TiMoS2Se2 (P3m1), +1.5% biaxial strain in the (0001) plane / rVV10 / perpendicular strain ε⊥ along the (0001) normal: -0.721 %
SnZrGe2O8 (Pmm2) / PBEsol / enthalpy of formation: -1.97 eV atom⁻¹
GaAl2P3 (P3m1) / PBE / cell volume per atom: 20.9 A^3/atom
B2NP (C2/m) / rev-vdW-DF2 / enthalpy of formation: -0.29 eV atom⁻¹
AlSc3N4 (Cmmm) / LDA (remark: doubtful: the gap is so narrow that the bands may be crossed or inverted) / calculated lowest direct bandgap: 0.081 eV
VCrP2 (Imm2) / SCAN / calculated band-gap energy: 0.00 eV
Sn8AgNi (C222) / PBEsol / cell volume per atom: 23.6 A^3/atom
GaIn2AlAs2P2 (Pmm2) / r2SCAN (remark: doubtful: it includes the strain energy of another functional's geometry) / enthalpy of formation: -0.46 eV atom⁻¹
Zn6SeS2Te3 (P31m), +1.6% biaxial strain in the (0001) plane, other dimensions held / Stillinger-Weber (force field) / elastic strain energy: 8.246 meV per atom / average in-plane stress (tensile positive): 3.202 GPa
Mo2S3Se, 2D slab, +0.5% biaxial strain in its plane / SevenNet-l3i5 (machine-learned potential) / elastic strain energy: 0.658 meV per atom / average in-plane stress σ2D (+ tensile, − compressive): 0.711 N/m
Sn3HfS8 (C2/m) / TPSS (remark: doubtful: it includes the strain energy of another functional's geometry) / enthalpy of formation: -0.71 eV atom⁻¹
MnTe (Cmc21) / PBEsol (remark: doubtful) / reciprocal of the direction-averaged inverse hole effective mass: 0.754 m0; vs measured: MnTe (hexagonal, P63/mmc): hole mass 0.35 m_e (single crystal, 2.5e+17 carriers per cm³, 100 K, p-type, from thermopower and resistivity)
RbNiF3 (Pm-3m) / LDA / magnetization M: 0.00 μ_B/atom; vs measured: RbNiF3 (P63/mmc): net moment 0.151 μB/atom (at 4.2 K, from the saturation magnetisation, on a single crystal)
CuGa5S8 (P-42m) / PET-OMat-S+D3(BJ) (machine-learned potential) / VRH shear modulus G: 33.28 GPa / polycrystalline Young's modulus (Hill): 81.96 GPa / C11: 81.39 GPa / C12: 45.25 GPa / C13: 33.32 GPa / C33: 74.01 GPa
zinc-blende GaP (F-43m), +2% uniaxial strain along [110], other dimensions held / PBEsol (remark: doubtful) / CBM effective mass: 0.33 m0; vs measured: GaP (F-43m): electron mass 0.25 m_e (n-type, cyclotron mass, B along [100], pulsed-field cyclotron resonance)
WS2 (P63/mmc), +2% biaxial strain in the (0001) plane / PBE+D3(BJ) / calculated lowest direct bandgap: 1.580 eV; vs measured: unstrained WS2 (P63/mmc): smallest direct gap 1.97 eV (spectroscopic ellipsometry)
BST 50/50 (BaSrTi2O6) (Pmm2), +0.75% uniaxial strain along [100] / vdW-DF-cx / elastic strain energy: 0.562 meV per atom / longitudinal stress in uniaxial tension (+) or compression (−): 1.964 GPa
B2 CoAl (Pm-3m) / r2SCAN / cell volume per atom: 11.2 A^3/atom
Tl3Mg2As3 (P4mm) / PBEsol / cell volume per atom: 22.9 A^3/atom
Zn7S4Se3 (R3m), R3m order with 43% unlike pairs / SevenNet-0+D3(BJ) (machine-learned potential) / enthalpy of formation: -0.78 eV atom⁻¹
Y3CF5 (P-62m) / AM05 / cell volume per atom: 14.3 A^3/atom
wurtzite aluminum monophosphide (P6_3mc) / PBEsol / VRH shear modulus G: 44.32 GPa / polycrystalline Young's modulus (Hill): 113.6 GPa / C11: 152.2 GPa / C12: 60.96 GPa / C13: 45.75 GPa
MnP-type nickel monosilicide / PBEsol / enthalpy of formation: -0.59 eV atom⁻¹; vs measured: formation enthalpy -86.3 kJ/mol
TaInO2S2 (Cmmm) / PBE / cell volume per atom: 17.0 A^3/atom